Computed values

DFT-LDA predicts that Al₄P₃Sb (Amm2) (uniaxially strained by -2.4% along [100]) (remark: doubtful: the gap is so narrow that the bands may be crossed or inverted) has a calculated band gap of 0.03 eV.

r2SCANh gives BeTe (P4/nmm) a calculated smallest direct gap of 2.725 eV. Measurements on BeTe (F-43m) find a smallest direct gap of 4.2 eV.

GW (G0W0 from r2SCAN) gives GeTiO₄ (Cc) (remark: doubtful: the step to a band edge, which was taken from another method's bands, may not hold here) a calculated smallest direct gap of 6.999 eV.

PET-OMat-S (machine-learned potential) predicts that Co₄Lu₃LaSi₄ (I4mm) has a volume of 17.3 Å³ per atom.

MACE-MPA-0 (machine-learned potential) predicts that Ta8NiSi3 (P422) has an elastic constant C44 of 104.8 GPa, a Poisson's ratio (Hill average) of 0.316, a longitudinal speed of sound in a polycrystal of 5.196 km/s, a transverse speed of sound in a polycrystal of 2.696 km/s and an elastic Debye temperature of 356.3 K.

GGA-PBEsol predicts that Al₂InScN₄ (C2/m) has an elastic Debye temperature of 780.0 K.

HISS gives CdCu₂GeSTe₃ (Cm) a calculated smallest direct gap of 1.277 eV and a hole mass (harmonic mean over directions) of 0.256 m_e.

PET-MAD-S 1.6 (machine-learned potential) predicts that Pd₂LaBa (P4/mmm) has a shear modulus (Hill average) of 13.51 GPa, a Young's modulus (Hill average) of 37.06 GPa, an elastic constant C11 of 77.33 GPa, an elastic constant C12 of 40.10 GPa, an elastic constant C13 of 27.35 GPa and an elastic constant C33 of 87.16 GPa.

r2SCAN-L gives rhombohedral FeLaO₃ (uniaxially strained by -3% along [0001]) a density of states within about 0.2 eV of the Fermi level of 0.478 states/eV per atom, a spin polarisation near the Fermi level of -47.74 % and a largest spin moment on one atom of 3.371 μB. Experimentally, unstrained FeLaO3 (orthorhombic perovskite, Pnma) has an ordered moment of 4.6 μB (for Fe).

r2SCAN+D3(BJ) gives HfZrTiSe6 (P312) (at 2 GPa) a volume of 23.0 Å³ per atom.

HSE gives AuTa₄ (Fmmm) ((010) plane strained biaxially by -3%, remaining dimensions unchanged) a density of states within about 0.2 eV of the Fermi level of 0.652 states/eV per atom, an energy relative to the unstrained cell of 51.14 meV/atom and a mean in-plane stress, positive in tension of -16.40 GPa.

GGA-PBEsol predicts that TaKO₃ (R-3) (remark: without LO-TO splitting) has a top optical phonon of 776 cm⁻¹. Experiment gives TaKO3 (Pm-3m) a highest zone-centre phonon of 543 cm⁻¹ (powder, 300 K, infrared reflectivity).

GGA-PBEsol gives ZrTiHf₂N₄ (P2/m) a bulk modulus of 274 GPa.

HSE predicts that Mo₄NbTa (P-3m1) has an energy of formation of -0.11 eV per atom.

rVV10 predicts that HfCuLiBr₆ (R3) has a volume of 27.2 Å³ per atom.

vdW-DF2 gives AlGaN₂ (Pmm2) (remark: doubtful: it includes the strain energy of another functional's geometry) an energy of formation of -1.10 eV per atom.

r²SCAN gives RuMgGe₂O₆ (C2/m) (keeping the MgRuPb₂O₆ lattice) a density of states within about 0.2 eV of the Fermi level of 0.324 states/eV per atom, a spin polarisation near the Fermi level of 19.04 % and a largest spin moment on one atom of 0.874 μB.

HSE gives CaBe5As4 (P-3m1) a calculated band gap of 0.86 eV.

TASK gives Ga₄InBP₆ (P3m1) a mean electron mass of 0.20 electron masses.

r2SCAN+rVV10 gives Mo₂S₃Te (Pm) a hole mass (harmonic mean over directions) of 0.954 m_e.

SevenNet-l3i5+D3(BJ) (machine-learned potential) predicts that LuBa₂AsO₆ (Fm-3m) has a bulk modulus of 147 GPa.

GGA-PBEsol predicts that Al₄Ga₃InAs₈ (R3m) has a mean electron mass of 0.06 electron masses.

r²SCAN gives Al₃N₂P (I-4m2) (remark: without LO-TO splitting) a top optical phonon of 676 cm⁻¹.

HSE gives α-BeO a calculated smallest direct gap of 9.533 eV. Experiment gives BeO (P63mc) a band gap of 10.6 eV.